Computed values

Within GGA-PBEsol, rhombohedral Ga7As2Sb5 (R3m) (remark: without LO-TO splitting) is found to have a highest-frequency Γ mode without LO–TO splitting of 247 cm^-1. Within GGA-PBEsol, B2 CoHf (Pm-3m) is found to have an average volume per atom of 15.1 Å³ per atom. Measurements on CoHf (Pm-3m) find a volume of 15.84 Å³/atom (diffraction).